Simulation summary

compound; space group; system; theory; remark; result; observed
LiSbSe₂; I4₁/amd, no. 141; -0.75% isotropic strain within the (100) plane; r2SCAN; -; "cell length c 11.38 Å; D_calc 5.256 g/cm3; mean nearest-neighbour distance 2.807 Å; d_min(Se–first shell) 2.807 Å; longest center-to-vertex distance in the Se coordination polyhedron 2.859 Å; lattice strain Δd/d0 of the (100) planes 0.221 %"; -
HfSSe; -; free-standing 2D crystal; revTPSS; -; E_vac − E_CBM 5.07 eV; -
CuLaPS; P4/nmm, no. 129; -; PBEsol; -; enthalpy of formation -1.10 eV atom⁻¹; -
Ga₂TeSe; P6̄m2, no. 187; at 4 GPa; LDA; doubtful: the gap is so narrow that the bands may be crossed or inverted; calculated lowest direct band-gap energy E_dir 0.269 eV; GaTe0.5Se0.5 (alloy, monoclinic, C2/m): band gap 1.8 eV (nanostructure, photoluminescence)
MoWS₂Se₂; P6̄m2, no. 187; -; PET-OMAD-S+D3(BJ) (machine-learned potential); -; lowest zone-center optical phonon frequency (negative if imaginary) 33.50 1/cm; -
Al₃Ga₂PSb₄; R3m, no. 160; +1% isotropic strain within the (0001) plane; LDA; -; volume 27.1 Å^3/atom; -
Ga₃Se₂S; -; free-standing 2D crystal, in-plane strain: +1.5%, biaxial; HSE06@PBE; -; valence band maximum below the vacuum level 6.37 eV; -
NiAl; P-6m2; -; PBEsol; -; "in-plane ρ0 × λ (⊥ c) 13.94 10⁻¹⁶ Ω m²; (ρλ)_c 6.348 10⁻¹⁶ Ω m²"; -